The (11-20) surface of Y2Ni12As7 (space group P-6) (no spin) was studied in r2SCAN meta-GGA, where its specific surface energy equals 1.33 J/m2. Nb2AlC MAX phase (space group P63/mmc) was studied in r2SCAN+rVV10, where its K_0 equals 189 GPa. In the lab, it shows a bulk modulus of 165 GPa (sound velocities). Within a fit to the RPA's screening (on r2SCAN's bands), Cd2Si2As3P (space group C2) is found to have an inverse screening length of 1.21 Å⁻¹. TcAl15C8 (space group P3m1) was studied in r2SCAN meta-GGA, where its ρ_calc equals 3.17 g/cm³, its formation energy with respect to competing phases equals 306 meV atom⁻¹, its atomization energy per atom equals 5.00 eV/atom and its N(E_F) equals 0.18 per eV per atom. Ta3Ga2 (space group P4/mbm) was studied in r2SCAN+rVV10, where its ρ_calc equals 13.92 g/cm³, its formation energy with respect to competing phases equals -42 meV atom⁻¹, its atomization energy per atom equals 6.60 eV/atom and its N(E_F) equals 0.29 per eV per atom. The (100) surface of HfSiO4 (space group I41/amd) was studied in HSE06, as a correction to r2SCAN+rVV10, where its ionization energy (HSE06) equals 9.12 eV and its E_vac − E_C (HSE06) equals 1.84 eV. The (331) surface of LiIrIn2 (space group Fm-3m) was studied in r2SCAN meta-GGA, where its specific surface energy equals 0.98 J/m2. Within r2SCAN meta-GGA, a (100)-oriented surface of NbIr (space group Pmma) is found to have a r2SCAN-calculated energy of nondissociative adsorption of H2O of -0.97 eV. The point defect V(O) (q = 0) in β′-lithium nickel phosphate was studied in r2SCAN+U, where its change in total cell magnetization due to one vacancy equals 0.00 μB. Within r2SCAN meta-GGA, Zr3Pt4 (space group R-3) (remark: −1.89 eV and −1.69 eV on other faces) is found to have an adsorption energy of CO calculated with the r²SCAN functional of -2.233 eV. Within r2SCAN meta-GGA, a (010)-oriented surface of HoGa (space group Cmcm) (remark: on (010), N next to Ho, H to Ga and Ho) is found to have a dissociation barrier of adsorbed NH3 (r2SCAN) of 0.83 eV, a r²SCAN co-adsorption energy of adjacent NH3 fragments of -1.38 eV and a NH3 dissociation TS energy (r2SCAN) of -0.133 eV. FeZn2 (space group I4/mmm) was studied in r2SCAN meta-GGA, where its ρ_calc equals 7.92 g/cm³, its formation energy with respect to competing phases equals 12 meV atom⁻¹, its atomization energy per atom equals 2.54 eV/atom and its N(E_F) equals 0.38 per eV per atom. Within DFT (PBEsol), Fe3Sn2 (space group R-3m) is found to have a magnetic moment of 1.19 μB/atom. In experiments on Fe3Sn2 (R-3m), the net moment is 1.18 μB/atom (roughly, at 5 K). Within r2SCAN meta-GGA, a (110)-oriented surface of Nd2Rh4In3 (space group Cmce) is found to have a work function Φ of 3.72 eV. Within r2SCANh, CaAg8Zn15Ga8S32 (space group I-4) is found to have a calculated electronic band gap E_g with SOC included of 2.71 eV, a ρ_calc of 4.32 g/cm³ and a formation energy with respect to competing phases of 23 meV atom⁻¹. Zr36C18O12N (space group C2/m) (no spin) was studied in r2SCAN meta-GGA, where its volume per atom equals 13.6 A^3/atom.